Calculated properties

* Li5TiN3 (C2/m), C on N's site: r2SCAN, against HSE06's band edges defect's donor level, below the conduction-band bottom 2.54 eV, dopant's acceptor level above the valence-band top 1.41 eV, defect's deepest level, from the nearer band edge 1.33 eV
* Cu–0.15 at.% Zr alloy (200 nm grain size, Σ5(310) GBs): PBE segregation energy in McLean's isotherm solute left in the grains 0.093 at%
* PaAl4 (I4/mmm): BEEF-vdW (remark: the magnetic order is undecided) net magnetic moment 0.18 μB per atom
* Fe$_2$AsS$_3$ (Pm, monoclinic): DFT-r2SCAN density 5.50 g/cm³, cohesive energy 3.92 eV/atom, states at Fermi level 0.073 per eV per atom
* CsPt$_2$Zn (P6$_3$/mmc, hexagonal): DFT-PBE formation energy -0.30 eV per atom
* ZnIn2Ga2O7 (P63mc): DFT-r2SCAN shear modulus 71 GPa, Young's modulus 188 GPa
* lutetium tantalate (I4$_1$/a, tetragonal): DFT-r2SCAN density 9.80 g/cm³, energy above competing phases 14 meV/atom, cohesive energy 7.45 eV/atom [experiment: LuTaO4 (phase not stated): density 9.75 g/cm³]
* pentaniobium trisilicide (I4/mcm, tetragonal): DFT-r2SCAN volume 16.0 Å³ per atom [experiment: volume 16.03 Å³/atom (diffraction)]